Within HSE06@PBE, ordered CdSn$_{0.5}$Ge$_{0.5}$O$_{3}$ [R3, rhombohedral] is found to have a computed minimum direct band gap of 3.157 eV.
When unstrained Ta2O5 (Amm2) is measured, the band gap is 4.0 eV (powder, diffuse reflectance). Within HSE06@PBE, tantalum(V) oxide [Cmmm, orthorhombic] (+1% (100) biaxial strain) is found to have a computed minimum direct band gap of 4.511 eV.
When unstrained SnS2 (CdI2 type (C6), P-3m1) is measured, the smallest direct gap is 2.88 eV (direct transition, optical absorption). berndtite (stannic sulfide) [P$\bar{3}$m1, trigonal] (-0.8% (0001) biaxial strain) was studied in PBE+D3(BJ), where its computed minimum direct band gap equals 1.874 eV.
Within PBE0@PBE, cesium sodium yttrium fluoride [Fm$\bar{3}$m, cubic] is found to have a computed minimum direct band gap of 10.60 eV.
lithium calcium orthosilicate [I$\bar{4}$2m, tetragonal] (under 10 GPa pressure) was studied in GW (G0W0 from PBE), where its computed minimum direct band gap equals 9.021 eV.
Within HSE06, Na6SbBi [P-6m2] (on the lattice of Na6AsBi) is found to have a computed minimum direct band gap of 0.670 eV.
Pb$_{3}$SeTe$_{2}$ [P$\bar{3}$m1, trigonal] (fixed Sn$_{3}$SeTe$_{2}$ cell) was studied in WC, where its computed minimum direct band gap equals 0.397 eV.
GaBAs2 [P-4m2] was studied in r2SCAN, where its computed minimum direct band gap equals 0.960 eV.
Ge2BiGaSe5 [P3m1] was studied in rev-vdW-DF2 (remark: doubtful: the gap is so narrow that the bands may be crossed or inverted), where its computed minimum direct band gap equals 0.411 eV.
Measurements on unstrained LuVO4 (I41/amd) find a band gap of 3.87 eV (luminescence excitation spectra). Within HSEsol, zircon-type LuVO4 [I41/amd] (+4.5% uniaxial strain along [001], other dimensions held) is found to have a computed minimum direct band gap of 4.197 eV.
In experiments on unstrained ZnTe (cubic, F-43m), the band gap is 2.2 eV (298 K). Within HSE06@PBE, zinc blende ZnTe (-1% (001) biaxial strain) is found to have a computed minimum direct band gap of 1.941 eV.
In the lab, Cu2PbO2 (C2/c) shows a band gap of 1.7 eV (powder, optical measurement). Within mBJ, Cu$_{2}$PbO$_{2}$ [C2/c, monoclinic] is found to have a computed minimum direct band gap of 0.610 eV.
Measurements on Al0.5In0.5N (alloy, wurtzite, P63mc) find an optical gap of 2.56 eV (film, sputtered on sapphire, degenerate n-type 10^20-10^21 cm-3, Burstein-Moss shifted). Within HSE06, InAlN2 [R-3m] is found to have a computed minimum direct band gap of 3.583 eV.
In the lab, SiO2 (P42/mnm) at ambient pressure shows an optical gap of 8.75 eV (single crystal, 290 K, optical absorption threshold). silicon(IV) oxide [P3$_{1}$21, trigonal] (under 5 GPa pressure) was studied in PBE, where its computed minimum direct band gap equals 6.222 eV.
AlB4N3As2 [Cm] (at 3 GPa) was studied in HSE06@PBE, where its computed minimum direct band gap equals 1.627 eV.
Pb$_{3}$S$_{2}$Se [Immm, orthorhombic] was studied in HSE06@PBE, where its computed minimum direct band gap equals 0.602 eV.